Simulation summary

With WC, we obtain for the (0 0 1) surface of Fe-Co-Pt compound Fe2CoPt in Cmcm, orthorhombic (8.1 Å film) a work function of 4.76 eV.

With PET-OMat-S (machine-learned potential), we obtain for nickel cadmium oxide (Ni2CdO4) in I41/a, tetragonal an elastic constant C44 of 61.39 GPa, a highest zone-centre vibration of the computed cell of 630.0 cm⁻¹, a Poisson's ratio (Hill average) of 0.362, a longitudinal speed of sound in a polycrystal of 5.443 km/s, a transverse speed of sound in a polycrystal of 2.530 km/s and an elastic Debye temperature of 376.3 K.

With MACE-MPA-0 (machine-learned potential), we obtain for the (1 0 0) surface of Ni-Ga-Bi compound Ni2GaBi in Pmn21, orthorhombic (6.1 Å film) a surface energy of 0.97 J/m2.

Calculations on the Ga_Cd defect (next to 4 Te) in Mg2Cd2STe3 in Pmm2, orthorhombic (1 in 8) with MACE-MPA-0 (machine-learned potential) yield a substitution energy of 0.53 eV.

With hybrid DFT (HSE06), we obtain for the (0 0 1) surface of hexagonal La2O3 in P-3m1, trigonal (18.1 Å film) a theoretical smallest direct gap of 5.546 eV. In experiments on La2O3 (C-form, Ia-3), the optical gap is 5.6 eV (film, onset of strong absorption, UV absorption edge).

Calculations on the (0 1 0) surface of GaAlB2N4 in Cm, monoclinic (5.7 Å film) with HSE06@PBE (remark: doubtful: differences from other cells or methods may come from unequal k-meshes, smearings or other settings) yield an electron affinity of 2.52 eV.

With HSE06@PBE, we obtain for the (11-20) surface of ordered GaP0.5As0.5 in P3m1, trigonal (5.9 Å film) a theoretical smallest direct gap of 2.080 eV. When GaP0.5As0.5 (alloy, F-43m) is measured, the smallest direct gap is 2.04 eV (polycrystal, 1e+17 carriers per cm³, 300 K, electroreflectance).

Calculations on the (0 1 0) surface of Li-Au-Sn compound Li2Au3Sn in C2/m, monoclinic (8.4 Å film) with DFT-PBE yield a surface energy of 0.64 J/m2.

With PBE+D3(BJ), we obtain for the Sb_Se defect in Se in P3121, trigonal (11.1% Sb) a lattice constant a of 4.055 Å, a lattice constant c of 5.158 Å, a mean distance from the doped site to its 2 nearest neighbours of 2.669 Å and a change in volume per atom of -0.075 %.

Calculations on the Va_S^0 defect (site 6 of 6) in NbWS3Se in P1, triclinic (24-atom cell) with r2SCAN+D3(BJ) yield a density of states within about 0.4 eV of the Fermi level of 0.340 states/eV per atom.

With MACE-MPA-0 (machine-learned potential), we obtain for the (1 1 0) surface of CsCl-type LiHg (6.9 Å film) a surface energy of 0.51 J/m2.

With DFT (r2SCAN), we obtain for the (1 1 0) surface of Co-Pd-Ni compound CoPd2Ni in Pmmm, orthorhombic (8.5 Å film) a work function of 4.81 eV.

With PW91, we obtain for the (1 1 0) surface of CsCl-type FeRh (6.3 Å film) a theoretical band gap of 0.00 eV.

With HSE06@PBE, we obtain for the (1 0 0) surface of SrHBr in P4/nmm, tetragonal (8.4 Å film) a theoretical band gap of 4.84 eV.

With rSCAN, we obtain for Fe substituting for Cu (site 4 of 5) in Cu4Zn in P-6m2 (12.5% Fe) a spin polarisation near the Fermi level of -22.94 %.

Calculations on the Va_Ge^0 defect in MgGeNSb in P3m1, trigonal (36-atom cell) with DFT (LDA) (remark: doubtful) yield a density of states within about 0.4 eV of the Fermi level of 0.207 states/eV per atom.

With DFT-PBEsol, we obtain for ordered Mg0.5Cd0.5F2 in P4/mmm, tetragonal a static dielectric constant of 10.3.

Calculations on ZrNb3B8 in P6/mmm with DFT-PBEsol yield a volume of 9.3 Å³/atom.

With DFT-PBEsol, we obtain for the (1 0 1) surface of ordered Ba0.5Sr0.5Cl2 in P4/mmm, tetragonal (8.2 Å film) a theoretical smallest direct gap of 5.193 eV.

Calculations on the (1 1 0) surface of Au-In compound AuIn in P4/mmm, tetragonal (10.4 Å film) with DFT-PBEsol yield a work function of 4.34 eV.

Calculations on osmium oxide (OsO2) in P42/mnm, tetragonal with DFT-PBE yield a volume of 10.8 Å³/atom. In the lab, it shows a volume of 10.75 Å³/atom (diffraction).

Calculations on hafnium titanium vanadium nitride (HfTiVN3) in P-3m1, trigonal with rSCAN yield a density of states within about 0.4 eV of the Fermi level of 0.525 states/eV per atom.

With PET-OMat-S (machine-learned potential), we obtain for the Va_Se^0 defect (next to 3 Pt) in ZrPtS2Se2 in P3m1, trigonal (24-atom cell, from the pure elements) (remark: doubtful: it includes the strain energy of another functional's geometry) a formation energy of 1.72 eV.

With DFT (r2SCAN), we obtain for the (0 0 1) surface of Ag-Al compound AgAl in I41/amd, tetragonal (6.3 Å film) (remark: doubtful: it includes the strain energy of another functional's geometry) a surface energy of 1.07 J/m2.